First-principles data

HSE06 predicts that RaTiN₂ in P4/nmm has a theoretical minimum direct band gap of 2.00 eV and a theoretical E_gap with SO coupling of 1.46 eV. r²SCAN+rVV10 gives AgIn₃As₂Se₂ in P4̄m2 a K_0 of 56 GPa. r2SCAN predicts that Ac₄Bi₂O in I4/mmm has a K_0 of 53 GPa. HSE06 predicts that CdHfTa2O8 in C2/c has a net spin moment of 0.00 μB/atom. r²SCAN+rVV10 gives α-vanadia an electron self-trapping energy of 0.14 eV and a self-trapped electron level depth of 0.49 eV. r2SCAN gives the (110) facet of ordered BeSe₀.₂₅S₀.₇₅ in Pmn2₁ a γ_surf of 0.59 J/m^2. the study of doping limits (r²SCAN, against HSE06's band edges) predicts that RbSrCaNF2 in P3m1 has a p-type Fermi-level pinning energy above the valence-band maximum of 0.93 eV, a CBM energy minus n-type Fermi-level pinning energy of 1.13 eV and a lesser of the p-type doping limit above E_V and the n-type doping limit below E_C of 0.93 eV. HSE06 gives Nb2O5 in I-4m2 a theoretical minimum direct band gap of 2.15 eV. When Nb2O5 (orthorhombic T-phase, Pbam) is measured, the band gap is 3.42 eV (powder, UV-vis spectroscopy).